Simulation summary

Compound; Symmetry; System; Theory; Remark; Result; experimental value
L12 TaCo3; Pm-3m; Sb substituting for Ta, 1 in 8; r2SCAN+SOC; -; substitution energy 1.61 eV; -
Ni5AsTe2; I4/mmm, No. 139; nanosheet, 1 layer thick; rVV10; -; work function Φ 4.24 eV; -
Eu2RuH6 (110); Fm-3m, No. 225; 10.4 Å thin film; DFT-r2SCAN; doubtful: it includes the strain energy of another functional's geometry; surface energy per unit area 0.82 J/m^2; -
lanthanum antimonide (LaSb); P4/mmm, No. 123; (110) slab, 14.6 Å thin film; r2SCAN+rVV10; doubtful: it includes the strain energy of another functional's geometry; surface energy per unit area 0.86 J/m^2; -
Rb2NaRhBr6; P-3m1, No. 164; -; PET-MAD-S 1.6 (machine-learned potential); without LO-TO splitting; highest phonon wavenumber at q = 0 (without LO–TO splitting) 245 cm^-1; -
BeZnGe2As4 (100); I-42m, No. 121; 11.1 Å thin film; DFT-r2SCAN; -; work function Φ 4.62 eV; -
TaTe2H; R3m, No. 160; -; r2SCAN+D3(BJ); -; "a 3.591 angstrom; c-axis lattice parameter 21.99 angstrom"; -
Ni2CuZn5; I4/mmm, No. 139; Pd substitutional on Cu, site fraction 1/4; DFT-r2SCAN; -; "a 5.299 angstrom; c-axis lattice parameter 7.103 angstrom; mean distance between the dopant and its 12 nearest neighbours 2.641 angstrom; ΔV_atom/V_atom 0.965 %"; -
cubic barium calcium tungstate (110); -; 11.8 Å thin film; HISS+SOC; -; computed E_g (direct) 4.584 eV; bulk Ba2CaWO6 (I4/m): optical gap 3.6 eV (at room temperature, from the onset of optical absorption)
Al5PSb4; Imm2, No. 44; -; WC; -; cell volume per atom 27.5 Å^3/atom; -
AlBiSe; P21/m, No. 11; nanosheet, 1 layer thick; DFT-r2SCAN; -; CBM depth below vacuum 3.04 eV; -
Hf2ZrTi5N8; R3m, No. 160; Cr substitutional on Ti (site 4 of 5), dopant: Cr, 6.67%; DFT-HSE06; -; "total magnetization of the cell 2.799 μ_B; maximum local spin moment 2.423 μ_B"; -
Ba3Mg2Zn (110); P4/mmm, No. 123; 11.6 Å thin film; r2SCAN+SOC; doubtful: it includes the strain energy of another functional's geometry; surface energy per unit area 0.44 J/m^2; -
Y5Ir4Ni; P4/mmm; (110) surface, 4.7 Å film; HISS; -; work function Φ 3.23 eV; -
Zr2Ta3Ge4 (010); P21/c, No. 14; 13.9 Å thin film; r2SCAN+SOC; doubtful: it includes the strain energy of another functional's geometry; surface energy per unit area 2.20 J/m^2; -
Sr2NiZn2P3; P63/mmc, No. 194; Ba substitutional on Sr, site fraction 1/12; DFT-PBEsol; -; substitution energy 0.30 eV; -
Cu3NbS2Te2; Cmm2; O substituting for S, 1 in 8; SevenNet-0 (machine-learned potential); -; substitution energy -0.71 eV; -
SrCa2LaIr; P2/m, No. 10; Pt substitutional on Ir, site fraction 1/6; BEEF-vdW; -; density of states within about 0.4 eV of the Fermi energy 0.764 states/eV per atom; -
MgSc2Zn; Fm-3m, No. 225; -; DFT-r2SCAN; -; "density of states within about 0.2 eV of the Fermi energy 0.913 states/eV per atom; mean Fermi velocity ⟨v_F⟩ 2.728 10⁵ m/s"; -
Sr2Au3Al; Pmm2, No. 25; -; DFT-r2SCAN; -; Debye temperature from elastic constants 162.2 K; -
Mg5Pt3 (101); I4/mcm, No. 140; 7.0 Å thin film; HISS; -; computed bandgap 0.00 eV; -
KAuS3 (001); C2/c, No. 15; 3.4 Å thin film; HISS; -; CBM depth below vacuum 2.15 eV; -
ZrPd14Bi; P4/mmm; neutral Pd vacancy (site 4 of 5), 32-atom cell, from the pure elements; DFT-r2SCAN; -; E_form 0.84 eV; -
Zr8N3O2 (110); C2/m, No. 12; 11.0 Å thin film; DFT-HSE06; -; work function Φ 2.97 eV; -
HfW11Mo9C21; P31m; -; DFT-r2SCAN; -; "a 5.063 angstrom; c-axis lattice parameter 19.83 angstrom"; -
ScAgTe2; P-421m; (001) surface, 18.2 Å film; mBEEF; -; CBM depth below vacuum 4.35 eV; -
monoclinic zirconia; -; Cd substitutional on Zr, site fraction 1/8; DFT-PBEsol; -; substitution energy 10.97 eV; -
Y4Ga2N (001); I4/mmm, No. 139; 22.3 Å thin film; r2SCAN+D3(BJ)+SOC; -; density of states within about 0.2 eV of the Fermi energy 0.470 states/eV per atom; -
Zr2Ir2SiGe; Pmn21, No. 31; -; DFT-r2SCAN; -; Si–neighbour distance averaged over the 9 closest atoms 2.662 angstrom; -
Cs2CeI5Br; Cm, No. 8; -; DFT-r2SCAN; -; heat of formation -1.81 eV atom⁻¹; -
HfZr5Sn2Ge; Amm2, No. 38; -; TM; doubtful: the cell isn't fully relaxed; cell volume per atom 21.5 Å^3/atom; -
BaMgAu2Zn2; C2/m, No. 12; neutral O interstitial, 24-atom supercell, referenced to the pure elements; DFT-HSE06; doubtful: it includes the strain energy of another functional's geometry; E_form -3.07 eV; -